Relaxed structures from a DFT study of interstitial Pt in PbSe (Fm-3m)

They can include metastable forms and reference structures, such as a clean host or a free molecule. Learned potentials proposed many of the starting structures, and made any amorphous part.

A periodic cell (Pb27PtSe27, charge +1, atomic moments summing to 0.7 μB), relaxed in r2SCAN+rVV10:
55
Lattice="9.2109 0 -9.2109 0 9.2109 -9.2109 9.2109 9.2109 0" pbc="T T T"
Se 9.115 9.226 -15.464
Pb 12.306 15.28 -15.372
Pb 9.253 6.182 -15.323
Pb 6.109 9.208 -15.304
Pb 9.251 12.244 -15.324
Se 12.405 12.277 -15.349
Se 15.446 15.373 -15.3
Pt 10.831 9.271 -13.752
Pb 12.201 12.191 -12.361
Pb 9.204 3.12 -12.282
Pb 12.229 6.177 -12.349
Pb 9.202 15.284 -12.28
Se 12.324 15.316 -12.251
Pb 15.297 15.269 -12.294
Se 9.225 6.147 -12.174
Se 6.098 9.212 -12.217
Se 9.224 12.281 -12.171
Se 15.417 12.266 -12.224
Se 12.536 9.19 -12.037
Pb 8.914 9.177 -11.912
Pb 12.284 3.136 -9.266
Pb 0.053 9.208 -9.257
Se 3.145 9.209 -9.264
Pb 12.283 15.262 -9.276
Pb 9.208 6.064 -9.172
Se 6.207 6.162 -9.161
Se 12.353 6.157 -9.163
Pb 6.165 9.207 -9.201
Se 15.428 9.213 -9.154
Se 6.212 12.266 -9.157
Se 12.358 12.265 -9.16
Pb 15.347 12.281 -9.225
Pb 9.209 12.353 -9.175
Se 9.281 3.059 -9.138
Se 9.271 9.219 -9.079
Pb 12.281 9.206 -9.089
Se 9.28 15.375 -9.135
Pb 3.464 9.172 -6.454
Pb 3.092 3.121 -6.162
Pb 6.2 6.061 -6.157
Pb 6.196 12.35 -6.159
Se 6.231 3.059 -6.084
Se 3.194 6.146 -6.144
Se 9.304 6.135 -6.07
Se 6.293 9.217 -6.106
Se 12.31 9.22 -6.056
Se 9.304 12.306 -6.069
Pb 9.328 9.206 -6.04
Pb 6.094 3.133 -3.086
Pb 6.273 9.203 -3.093
Se 9.312 9.218 -3.055
Pb 12.237 9.191 -3.117
Se 3.124 3.089 -3.033
Se 6.203 6.155 -3.016
Pb 6.139 6.123 -0.016

A periodic cell (Pb27PtSe27, charge +1, atomic moments summing to 0.7 μB), relaxed in r2SCAN+rVV10:
55
Lattice="9.2109 0 -9.2109 0 9.2109 -9.2109 9.2109 9.2109 0" pbc="T T T"
Pb 14.934 12.643 -15.754
Pb 12.25 9.193 -15.356
Se 9.265 9.137 -15.309
Se 12.127 12.279 -15.282
Se 15.4 15.492 -15.325
Pb 6.153 6.26 -12.348
Pb 9.229 9.187 -12.284
Se 6.249 9.301 -12.301
Pb 12.274 12.261 -12.314
Pb 9.246 15.31 -12.289
Pb 12.278 18.383 -12.284
Se 9.292 6.142 -12.236
Se 12.385 9.22 -12.241
Se 9.3 12.275 -12.204
Se 12.383 15.348 -12.242
Pb 15.295 9.07 -12.146
Se 15.405 12.524 -12.136
Se 6.247 12.289 -9.363
Pb 9.179 6.115 -9.258
Pb 6.175 9.214 -9.281
Pb 9.211 12.238 -9.263
Pb 12.268 15.346 -9.255
Pb 6.114 3.079 -9.161
Se 12.361 6.128 -9.16
Se 6.209 6.159 -9.188
Se 3.148 9.221 -9.162
Se 9.286 9.176 -9.173
Pb 12.254 9.176 -9.223
Se 15.424 9.245 -9.173
Se 12.355 12.277 -9.164
Pb 9.259 18.365 -9.211
Se 9.279 3.038 -9.129
Se 9.282 15.32 -9.144
Pb 9.115 3.02 -6.163
Pb 6.092 6.118 -6.202
Pb 12.167 6.169 -6.175
Se 6.238 9.192 -6.219
Pb 15.312 9.258 -6.175
Pb 12.174 12.272 -6.202
Pb 9.166 15.311 -6.158
Se 6.069 3.104 -6.126
Se 3.107 6.146 -6.093
Se 9.232 6.065 -6.084
Pb 9.233 9.116 -6.146
Se 12.345 9.228 -6.094
Se 9.082 12.173 -6.041
Pt 6.975 11.062 -4.717
Pb 6.127 3.08 -3.138
Pb 3.025 6.116 -3.115
Se 6.234 6.136 -3.071
Pb 0.047 3.02 -3.036
Se 3.165 3.071 -3.039
Se 9.345 9.162 -2.987
Pb 2.985 3.048 -0.093
Pb 6.139 6.168 -0.097

A periodic cell (Pb27PtSe27), relaxed in r2SCAN+rVV10:
55
Lattice="9.2109 0 -9.2109 0 9.2109 -9.2109 9.2109 9.2109 0" pbc="T T T"
Pb 18.356 15.369 -15.388
Se 9.246 9.26 -15.309
Se 12.362 12.217 -15.266
Pb 15.335 12.275 -15.328
Se 15.372 15.37 -15.296
Pb 9.155 9.285 -12.383
Pb 15.245 15.349 -12.38
Pb 9.198 3.111 -12.282
Pb 12.196 6.105 -12.287
Se 9.22 6.23 -12.297
Pb 15.291 9.211 -12.317
Pb 12.249 12.247 -12.345
Se 12.308 15.346 -12.272
Se 6.179 9.235 -12.22
Se 12.32 9.207 -12.234
Se 9.261 12.347 -12.248
Se 15.41 12.309 -12.24
Pb 8.841 6.465 -9.434
Pb 3.388 11.972 -9.373
Pb 6.206 15.334 -9.255
Pb 12.19 15.301 -9.299
Se 9.101 2.969 -9.17
Se 12.49 6.39 -9.193
Se 3.092 9.096 -9.15
Pb 6.064 9.189 -9.239
Se 15.397 9.231 -9.166
Se 9.255 9.347 -9.15
Pb 12.208 9.313 -9.243
Se 6.282 12.313 -9.159
Pb 9.235 12.347 -9.247
Se 12.305 12.319 -9.152
Pb 15.27 12.291 -9.224
Se 5.99 6.146 -9.132
Se 9.228 15.379 -9.141
Pt 10.799 4.694 -8.835
Pb 12.128 6.025 -6.272
Pb 9.229 3.143 -6.224
Pb 15.285 9.2 -6.208
Pb 12.249 12.262 -6.158
Se 6.188 3.083 -6.102
Se 3.099 6.139 -6.066
Pb 6.038 6.131 -6.142
Se 9.185 6.223 -6.056
Pb 3.007 9.148 -6.146
Se 6.176 9.234 -6.091
Se 12.309 9.207 -6.105
Pb 9.152 9.252 -6.144
Se 9.258 12.316 -6.087
Pb 6.152 3.064 -3.158
Pb 9.133 6.181 -3.151
Pb 12.223 9.158 -3.17
Se 3.137 3.042 -3.058
Se 6.166 6.168 -3.02
Se 9.251 9.281 -3.011
Pb 9.172 9.163 -0.028

A periodic cell (Pb27PtSe27), relaxed in r2SCAN+rVV10 with forces of up to 0.13 eV/Å left:
55
Lattice="9.2109 0 -9.2109 0 9.2109 -9.2109 9.2109 9.2109 0" pbc="T T T"
Pb 15.351 15.356 -18.382
Se 12.203 12.175 -15.394
Se 15.387 15.419 -15.405
Se 9.207 9.197 -15.345
Pb 15.193 12.37 -15.283
Pb 12.315 15.266 -15.304
Pt 13.855 13.748 -12.475
Pb 11.899 11.917 -12.351
Se 9.371 6.117 -12.304
Se 12.317 9.052 -12.277
Pb 9.162 9.202 -12.338
Se 6.14 9.313 -12.273
Se 15.546 12.037 -12.251
Se 9.043 12.292 -12.268
Se 12.147 15.482 -12.298
Pb 6.499 6.453 -12.166
Pb 15.257 12.304 -9.308
Pb 12.3 15.277 -9.289
Se 9.198 3.06 -9.208
Pb 9.25 6.115 -9.174
Se 12.303 6.092 -9.202
Se 6.184 6.203 -9.206
Pb 12.238 9.13 -9.218
Se 3.076 9.156 -9.221
Se 9.22 9.197 -9.215
Se 15.36 9.238 -9.218
Pb 6.085 9.27 -9.193
Se 12.243 12.209 -9.22
Se 6.118 12.316 -9.171
Pb 9.097 12.27 -9.214
Se 9.229 15.352 -9.228
Pb 9.101 3.064 -6.254
Se 6.112 3.083 -6.165
Se 3.069 6.08 -6.181
Se 9.213 6.136 -6.162
Pb 6.116 6.15 -6.166
Pb 3.017 9.121 -6.244
Pb 9.144 9.201 -6.188
Pb 15.295 9.243 -6.228
Pb 12.197 12.228 -6.236
Se 9.201 12.267 -6.152
Pb 9.223 15.334 -6.217
Se 6.134 9.229 -6.136
Se 12.279 9.16 -6.144
Pb 9.282 12.271 -3.151
Se 3.077 3.043 -3.063
Pb 6.053 3.093 -3.131
Pb 3.125 6.046 -3.089
Se 6.155 6.087 -3.109
Pb 9.137 6.116 -3.099
Pb 6.099 9.082 -3.12
Se 9.235 9.199 -3.072
Pb 12.253 9.256 -3.142
Pb 9.162 9.206 -0.07
Pb 3.015 3.017 -0.033

A periodic cell (Pb64PtSe64, charge +2), relaxed in r2SCAN+rVV10:
129
Lattice="-12.2813 0 12.2813 0 12.2813 12.2813 -12.2813 12.2813 0" pbc="T T T"
Pb -0.009 0.006 0.003
Pb -6.159 6.148 0.097
Pb -3.067 0.006 3.06
Pb -6.137 3.065 3.081
Se -3.071 3.081 3.066
Pb -0.001 3.069 3.068
Pb -9.227 6.136 3.138
Se -6.151 6.144 3.137
Pb -12.283 9.244 3.067
Se -9.212 9.198 3.071
Pb -6.146 9.206 3.061
Se -12.284 12.287 3.067
Pb -9.218 12.284 3.078
Se -6.14 3.101 6.138
Pb -3.086 3.065 6.131
Pb -12.212 6.137 6.123
Se -9.238 6.15 6.112
Pb -6.139 6.131 6.132
Se -3.141 6.143 6.146
Se -12.279 9.198 6.138
Se -6.146 9.225 6.142
Pb -3.066 9.204 6.138
Pb -15.355 9.273 6.13
Pb -9.222 9.255 6.129
Pb -6.135 12.236 6.13
Se -15.349 12.292 6.138
Pb -12.272 12.284 6.132
Se -9.209 12.318 6.143
Se -12.275 15.358 6.141
Pb -0.102 6.147 6.153
Pb -12.27 3.066 9.213
Se -9.212 3.101 9.21
Pb -15.251 6.148 9.19
Se -12.211 6.144 9.199
Pb -9.215 6.131 9.211
Pb -3.142 6.134 9.22
Se -6.115 6.154 9.233
Se -15.356 9.212 9.203
Pb -12.289 9.207 9.204
Se -9.208 9.225 9.203
Se -3.075 9.199 9.208
Pb -6.135 9.257 9.215
Pb -9.22 12.237 9.215
Se -18.422 12.266 9.209
Pb -15.372 12.259 9.21
Se -12.281 12.272 9.208
Se -6.145 12.319 9.204
Pb -3.084 12.285 9.212
Pb -18.434 15.298 9.197
Pb -12.339 15.264 9.211
Se -15.376 15.367 9.204
Se -12.297 18.418 9.224
Se -9.274 15.357 9.273
Pb -9.53 18.232 9.527
Se -9.202 6.143 12.209
Pb -6.129 6.133 12.206
Se -12.284 3.08 12.279
Pb -9.219 3.064 12.264
Se -15.363 6.14 12.266
Pb -12.291 6.139 12.284
Se -18.428 9.211 12.275
Pb -15.36 9.207 12.27
Se -12.282 9.198 12.277
Pb -9.211 9.204 12.283
Se -6.142 9.198 12.276
Pb -3.076 9.243 12.274
Pb -21.501 9.272 12.276
Se -21.493 12.291 12.283
Pb -18.421 12.258 12.259
Se -15.352 12.277 12.279
Pb -12.29 12.265 12.286
Se -9.211 12.269 12.278
Pb -6.138 12.285 12.267
Se -3.071 12.287 12.279
Pb -15.352 15.317 12.279
Pb -9.217 15.261 12.337
Se -18.428 15.366 12.255
Se -12.288 15.354 12.283
Se -6.146 15.357 12.27
Pb -3.075 15.35 12.275
Se -15.365 18.422 12.266
Pb -12.344 18.42 12.339
Se -9.227 18.414 12.295
Se -12.286 21.488 12.282
Pb -9.196 6.147 15.248
Pb -15.346 6.14 15.339
Se -15.354 9.198 15.349
Pb -6.138 9.272 15.347
Pb -15.346 12.265 15.341
Se -12.283 12.277 15.349
Se -6.144 12.293 15.345
Pb -18.42 15.263 15.291
Pb -12.284 15.317 15.347
Se -15.348 15.354 15.344
Se -18.407 18.417 15.334
Pb -15.292 18.421 15.286
Se -15.349 21.488 15.345
Se -12.272 6.14 15.359
Pb -12.279 9.206 15.352
Se -9.208 9.21 15.352
Se -18.424 12.271 15.35
Pb -9.217 12.258 15.367
Se -21.49 15.357 15.357
Se -9.208 15.366 15.374
Se -12.271 18.422 15.36
Pb -18.103 18.228 18.1
Se -21.673 18.434 18.239
Se -12.279 9.21 18.423
Se -15.354 12.269 18.42
Pb -12.265 12.259 18.415
Se -9.214 12.263 18.419
Pb -15.294 15.26 18.415
Pb -9.2 15.294 18.432
Pb -21.498 15.395 18.414
Se -18.358 15.356 18.356
Se -12.256 15.367 18.424
Se -15.335 18.414 18.402
Se -18.386 21.516 18.382
Pb -18.416 24.52 18.411
Pb -21.455 21.447 18.457
Pt -19.957 18.579 19.954
Pb -18.464 21.448 21.448
Pb -12.284 9.273 21.493
Se -12.286 12.293 21.488
Pb -18.422 15.396 21.492
Se -15.361 15.358 21.486
Se -21.531 21.516 21.526
Pb -21.501 24.52 21.497
Se -18.24 18.435 21.67

A periodic cell (Pb64PtSe64, charge +1, atomic moments summing to 0.7 μB), relaxed in r2SCAN+rVV10:
129
Lattice="-12.2813 0 12.2813 0 12.2813 12.2813 -12.2813 12.2813 0" pbc="T T T"
Pb -6.177 6.146 0.099
Se -3.074 3.076 3.058
Pb -9.21 6.139 3.15
Se -6.14 6.142 3.129
Pb -12.284 9.237 3.068
Se -9.214 9.204 3.083
Se -12.287 12.286 3.066
Pb -9.221 12.288 3.081
Se -6.137 3.081 6.125
Pb -3.083 3.065 6.125
Pb -12.203 6.139 6.142
Se -9.213 6.141 6.14
Pb -6.149 6.132 6.138
Se -3.133 6.142 6.13
Se -12.269 9.204 6.139
Pb -9.21 9.247 6.142
Se -6.14 9.218 6.125
Pb -15.339 9.258 6.123
Se -15.349 12.289 6.127
Pb -12.272 12.288 6.132
Se -9.212 12.305 6.141
Se -12.273 15.354 6.141
Pb -0.105 6.145 6.159
Pb -6.169 3.016 9.184
Se -9.227 3.082 9.216
Pb -15.253 6.146 9.176
Se -12.223 6.142 9.213
Pb -9.214 6.132 9.204
Se -6.148 6.139 9.204
Pb -3.161 6.135 9.194
Se -15.373 9.208 9.192
Pb -12.303 9.209 9.203
Se -9.227 9.219 9.212
Pb -6.163 9.248 9.191
Se -3.097 9.204 9.197
Se -18.437 12.253 9.196
Pb -15.388 12.258 9.198
Se -12.298 12.273 9.208
Pb -9.234 12.266 9.214
Se -6.156 12.303 9.195
Pb -3.101 12.289 9.2
Pb -12.342 15.286 9.207
Se -15.384 15.354 9.197
Se -12.385 18.421 9.218
Se -9.275 15.351 9.265
Pb -9.561 18.313 9.549
Se -9.223 6.142 12.22
Pb -6.159 6.135 12.191
Pb -18.436 12.257 12.245
Se -18.437 15.354 12.25
Se -12.295 3.076 12.278
Pb -9.228 3.065 12.269
Se -15.368 6.139 12.265
Pb -12.301 6.142 12.284
Se -18.442 9.208 12.261
Pb -15.379 9.204 12.255
Se -12.298 9.206 12.278
Pb -9.227 9.208 12.277
Se -6.155 9.203 12.256
Pb -3.091 9.236 12.262
Pb -21.511 9.259 12.295
Se -21.507 12.29 12.285
Se -15.365 12.276 12.269
Pb -12.303 12.272 12.283
Se -9.225 12.272 12.282
Pb -6.153 12.289 12.252
Se -3.083 12.285 12.269
Pb -0.021 12.288 12.281
Pb -15.367 15.324 12.267
Pb -9.227 15.286 12.325
Se -12.298 15.355 12.283
Se -6.157 15.351 12.261
Se -15.371 18.421 12.263
Pb -12.356 18.424 12.338
Se -12.301 21.489 12.283
Se -9.227 18.419 12.376
Pb -9.193 6.146 15.247
Se -18.416 18.42 15.249
Pb -12.285 3.074 15.349
Pb -15.35 6.142 15.333
Pb -18.431 9.209 15.331
Se -15.356 9.206 15.336
Pb -6.145 9.259 15.314
Se -18.426 12.273 15.335
Pb -15.352 12.272 15.331
Se -12.286 12.278 15.348
Se -6.145 12.29 15.333
Pb -3.072 12.288 15.332
Pb -18.427 15.286 15.292
Pb -12.286 15.326 15.348
Pb -6.144 15.347 15.344
Se -15.351 15.355 15.336
Pb -15.296 18.424 15.279
Se -15.351 21.489 15.333
Se -12.277 6.141 15.357
Pb -12.284 9.207 15.35
Se -9.211 9.21 15.356
Pb -9.219 12.263 15.367
Se -21.493 15.354 15.36
Se -9.212 15.357 15.374
Se -12.275 18.422 15.359
Pb -18.084 18.311 18.074
Se -21.667 18.424 18.248
Pb -15.357 9.208 18.407
Se -12.277 9.21 18.423
Pb -18.419 12.265 18.4
Se -15.352 12.272 18.408
Pb -12.267 12.262 18.415
Se -9.213 12.259 18.421
Pb -15.309 15.285 18.408
Pb -9.2 15.301 18.434
Pb -21.479 15.399 18.436
Se -18.369 15.351 18.358
Se -12.259 15.357 18.422
Se -15.258 18.419 18.407
Se -18.376 21.504 18.359
Pb -18.418 24.524 18.401
Pb -21.458 21.431 18.457
Pt -19.953 18.562 19.962
Pb -18.497 21.416 21.418
Pb -12.32 9.259 21.488
Se -12.3 12.29 21.489
Pb -12.29 15.347 21.49
Pb -18.46 15.397 21.456
Se -15.373 15.352 21.477
Se -21.556 21.504 21.539
Pb -21.514 24.525 21.497
Se -18.242 18.414 21.672
Pb -15.373 15.355 24.542

A periodic cell (Pb64PtSe64), relaxed in r2SCAN+rVV10:
129
Lattice="-12.2813 0 12.2813 0 12.2813 12.2813 -12.2813 12.2813 0" pbc="T T T"
Se -3.069 3.081 3.041
Se -12.275 12.283 3.019
Pb -6.135 3.097 3.062
Se -6.138 6.15 3.067
Pb -9.206 6.15 3.075
Pb -12.278 9.21 3.072
Se -9.204 9.213 3.076
Pb -9.2 12.284 3.084
Se -15.335 12.284 5.974
Pb -12.314 12.279 6.037
Pb -9.222 3.094 6.149
Se -6.154 3.07 6.131
Pb -3.075 3.11 6.09
Se -9.215 6.146 6.143
Pb -6.148 6.149 6.134
Se -3.077 6.148 6.126
Se -6.147 9.212 6.134
Pb -3.074 9.211 6.136
Se -9.213 12.283 6.141
Pb -6.156 12.284 6.129
Pb -12.291 6.157 6.166
Se -12.289 9.206 6.152
Pb -9.225 9.219 6.153
Pb -9.227 15.346 6.153
Se -12.291 15.358 6.156
Pb -12.291 18.41 6.164
Pb -15.715 12.303 8.848
Se -12.112 12.281 9.041
Pb -12.309 3.102 9.236
Se -9.243 3.077 9.215
Pb -6.193 3.11 9.209
Se -6.156 6.148 9.205
Pb -3.087 6.13 9.194
Se -12.294 6.166 9.222
Pb -9.237 6.156 9.218
Se -15.41 9.198 9.151
Se -9.224 9.206 9.218
Pb -6.143 9.21 9.207
Se -3.084 9.204 9.196
Se -18.59 12.283 9.231
Pb -9.109 12.28 9.242
Se -6.09 12.283 9.204
Pb -3.067 12.286 9.218
Se -15.408 15.365 9.156
Se -9.227 15.358 9.218
Se -12.293 18.397 9.222
Pb -9.237 18.41 9.218
Pb -12.306 21.464 9.233
Pb -12.335 9.288 9.263
Pb -12.333 15.279 9.258
Pt -13.822 12.231 10.751
Pb -15.291 9.303 12.22
Pb -15.307 15.289 12.233
Pb -15.328 3.109 12.257
Se -12.268 3.08 12.296
Pb -9.212 3.08 12.284
Se -9.196 6.139 12.286
Pb -18.396 6.162 12.273
Se -15.34 6.174 12.269
Pb -12.266 6.166 12.296
Pb -21.487 9.212 12.284
Se -18.409 9.211 12.272
Se -12.222 9.199 12.339
Pb -9.162 9.183 12.282
Se -6.109 9.211 12.277
Se -21.548 12.285 12.29
Pb -18.529 12.285 12.251
Se -9.044 12.286 12.263
Pb -6.048 12.288 12.264
Se -3.041 12.289 12.252
Se -18.41 15.363 12.275
Se -12.227 15.368 12.336
Pb -9.162 15.395 12.282
Se -6.112 15.363 12.278
Pb -18.397 18.416 12.273
Se -15.341 18.405 12.27
Pb -12.266 18.416 12.296
Se -9.197 18.431 12.286
Pb -15.326 21.472 12.255
Se -12.267 21.487 12.294
Se -15.529 12.293 12.459
Pb -11.919 12.314 12.644
Pb -15.345 6.161 15.326
Pb -18.408 9.223 15.336
Se -15.343 9.21 15.337
Pb -3.054 12.287 15.259
Pb -18.412 15.349 15.339
Se -15.347 15.363 15.339
Se -18.42 18.422 15.349
Pb -15.345 18.414 15.326
Pb -18.413 21.475 15.342
Se -15.348 21.492 15.32
Pb -12.281 3.078 15.352
Se -12.277 6.138 15.366
Pb -12.279 9.181 15.398
Se -9.2 9.217 15.362
Se -18.425 12.286 15.353
Pb -9.158 12.283 15.407
Se -6.148 12.286 15.358
Se -21.489 15.356 15.357
Pb -12.283 15.393 15.402
Se -9.203 15.352 15.361
Pb -21.488 18.42 15.356
Se -12.277 18.43 15.366
Pb -15.323 12.284 15.459
Se -12.302 12.285 15.518
Se -9.207 12.283 18.417
Pb -6.197 12.284 18.368
Se -18.43 15.356 18.417
Pb -15.359 15.36 18.42
Se -21.496 18.419 18.424
Pb -18.429 18.42 18.416
Se -15.358 18.419 18.406
Pb -21.502 21.472 18.43
Se -18.434 21.498 18.41
Pb -15.354 21.461 18.373
Se -12.286 9.207 18.452
Se -15.362 12.284 18.477
Pb -12.301 12.282 18.516
Se -12.288 15.359 18.453
Se -12.314 12.282 21.523
Pb -9.306 12.283 21.51
Pb -18.427 15.359 21.489
Se -15.369 15.36 21.478
Se -18.438 18.419 21.487
Pb -15.369 18.446 21.475
Se -21.523 21.488 21.495
Pb -18.47 21.46 21.489
Pb -12.288 12.287 24.558

A periodic cell (Pb27PtSe27), relaxed in r2SCAN+rVV10 with forces of up to 0.10 eV/Å left:
55
Lattice="9.2109 0 -9.2109 0 9.2109 -9.2109 9.2109 9.2109 0" pbc="T T T"
Pb 9.224 12.271 -15.367
Se 12.31 12.275 -15.359
Se 15.395 15.341 -15.357
Pb 6.221 9.2 -15.306
Se 9.232 9.205 -15.332
Pb 12.264 15.358 -15.299
Se 12.28 9.363 -12.439
Se 9.204 6.058 -12.309
Se 6.18 9.194 -12.264
Pb 6.185 12.225 -12.295
Se 9.26 12.232 -12.285
Se 15.369 12.239 -12.271
Pb 12.301 12.353 -12.291
Pb 15.339 15.309 -12.332
Se 12.353 15.357 -12.29
Pb 15.282 9.099 -12.179
Pb 3.09 9.163 -12.238
Pb 9.26 9.153 -12.24
Pt 12.632 7.655 -10.757
Pb 9.222 6.191 -9.296
Pb 15.247 6.229 -9.331
Pb 12.23 15.395 -9.294
Pb 9.193 0.029 -9.206
Pb 6.198 3.123 -9.219
Se 9.25 3.1 -9.216
Se 6.205 6.163 -9.198
Se 3.096 9.194 -9.219
Pb 6.191 9.233 -9.177
Se 9.231 9.265 -9.184
Se 15.406 9.286 -9.151
Pb 3.099 12.191 -9.247
Se 6.158 12.304 -9.214
Pb 9.173 12.327 -9.228
Se 12.313 12.396 -9.233
Se 9.216 15.369 -9.219
Se 12.303 5.953 -9.067
Pb 12.247 9.529 -8.871
Se 3.134 6.133 -6.303
Pb 6.172 6.132 -6.22
Pb 3.114 9.191 -6.228
Pb 6.151 12.27 -6.155
Pb 12.306 12.273 -6.164
Pb 9.136 15.346 -6.237
Se 6.164 3.059 -6.133
Se 9.252 6.125 -6.147
Se 6.165 9.212 -6.131
Pb 9.18 9.205 -6.091
Se 9.254 12.274 -6.144
Se 12.3 9.185 -6.001
Pb 2.884 5.824 -3.453
Se 3.107 2.959 -3.067
Se 6.213 6.064 -3.103
Pb 9.148 6.093 -3.135
Se 9.212 9.161 -3.064
Pb 9.154 12.203 -3.087

A periodic cell (Pb64PtSe64), relaxed in r2SCAN+rVV10:
129
Lattice="-12.2813 0 12.2813 0 12.2813 12.2813 -12.2813 12.2813 0" pbc="T T T"
Pb -9.18 9.194 0.017
Pb -9.199 6.164 3.042
Pb -12.272 15.253 3.035
Pb -3.074 0.003 3.071
Pb -6.133 3.096 3.062
Se -3.072 3.081 3.06
Se -6.123 6.149 3.058
Se -9.2 9.222 3.081
Pb -6.143 9.226 3.087
Se -12.278 12.23 3.069
Pb -6.137 0.009 6.145
Pb -9.196 3.083 6.128
Se -6.137 3.074 6.136
Pb -3.066 3.084 6.12
Se -9.209 6.148 6.118
Pb -6.139 6.146 6.11
Se -3.072 6.148 6.124
Pb -15.354 9.222 6.14
Se -12.283 9.221 6.095
Se -15.351 12.286 6.14
Pb -12.28 12.296 6.147
Se -9.211 12.29 6.145
Pb -6.147 12.293 6.145
Se -12.282 15.353 6.136
Pb -9.209 9.217 6.151
Se -6.144 9.217 6.159
Pb -3.108 9.213 6.189
Pb -12.276 18.452 6.235
Se -12.275 6.157 9.052
Pb -12.265 9.181 9.108
Se -9.211 3.062 9.201
Pb -9.187 6.137 9.169
Se -6.13 6.135 9.191
Pb -3.076 6.134 9.201
Pb -18.406 9.207 9.233
Se -15.35 9.203 9.227
Se -9.209 9.198 9.224
Pb -6.156 9.206 9.244
Se -3.074 9.204 9.236
Pb -21.471 12.273 9.218
Se -18.416 12.278 9.211
Pb -15.342 12.268 9.217
Se -12.279 12.279 9.206
Pb -9.214 12.263 9.228
Se -6.141 12.278 9.21
Pb -3.086 12.273 9.21
Pb -18.416 15.343 9.199
Se -15.348 15.347 9.202
Pb -12.278 15.339 9.191
Se -9.208 15.343 9.2
Pb -6.145 15.343 9.198
Se -12.272 18.413 9.25
Pb -12.279 21.477 9.296
Pb -12.396 5.781 11.93
Se -12.284 9.38 12.108
Se -15.365 6.097 12.231
Se -9.185 6.087 12.224
Se -12.279 2.907 12.296
Pb -6.178 6.131 12.261
Se -18.402 9.203 12.296
Pb -15.298 9.175 12.318
Se -6.164 9.2 12.296
Pb -6.16 12.249 12.283
Se -21.488 12.262 12.283
Pb -18.411 12.26 12.281
Se -15.351 12.271 12.282
Se -9.207 12.272 12.289
Se -3.076 12.257 12.28
Pb -12.268 12.383 12.305
Pb -21.464 15.317 12.277
Se -18.414 15.338 12.274
Pb -9.212 15.342 12.273
Se -6.142 15.338 12.273
Pb -3.116 15.298 12.277
Pb -15.357 15.351 12.267
Se -12.278 15.403 12.273
Se -15.343 18.411 12.267
Pb -12.295 18.435 12.276
Se -9.195 18.414 12.266
Pb -6.156 18.409 12.264
Pb -15.387 21.468 12.305
Se -12.286 21.467 12.313
Pb -12.283 24.476 12.295
Pb -9.297 9.135 12.355
Pt -12.066 7.672 13.811
Pb -15.311 6.18 15.309
Pb -9.309 6.216 15.27
Pb -15.392 12.333 15.345
Pb -9.181 12.323 15.35
Se -12.278 12.448 15.329
Se -21.49 15.361 15.338
Pb -18.443 15.386 15.341
Se -15.359 15.375 15.342
Pb -12.286 15.442 15.326
Se -9.207 15.373 15.345
Se -18.448 18.434 15.332
Pb -15.402 18.446 15.323
Se -12.285 18.45 15.314
Pb -12.281 21.485 15.344
Pb -6.17 9.224 15.362
Se -15.363 9.253 15.397
Se -9.19 9.268 15.413
Pb -21.491 12.293 15.353
Se -18.424 12.296 15.353
Se -6.133 12.296 15.354
Se -15.349 21.502 15.365
Se -12.29 5.972 15.52
Pb -12.363 9.571 15.69
Pb -12.292 18.443 18.325
Se -15.347 12.287 18.421
Se -9.213 12.292 18.427
Pb -21.503 15.373 18.399
Se -18.426 15.357 18.415
Pb -15.373 15.359 18.409
Se -12.282 15.352 18.424
Se -21.494 18.436 18.405
Pb -18.451 18.43 18.383
Se -15.355 18.427 18.391
Se -18.417 21.499 18.441
Pb -12.28 12.339 18.47
Pb -21.462 21.496 18.461
Se -12.282 9.192 18.574
Pb -12.278 15.297 21.43
Pb -15.398 18.422 21.43
Se -12.28 12.281 21.481
Se -15.345 15.345 21.484
Pb -21.495 18.415 21.475
Se -18.42 18.417 21.472
Se -21.494 21.487 21.518
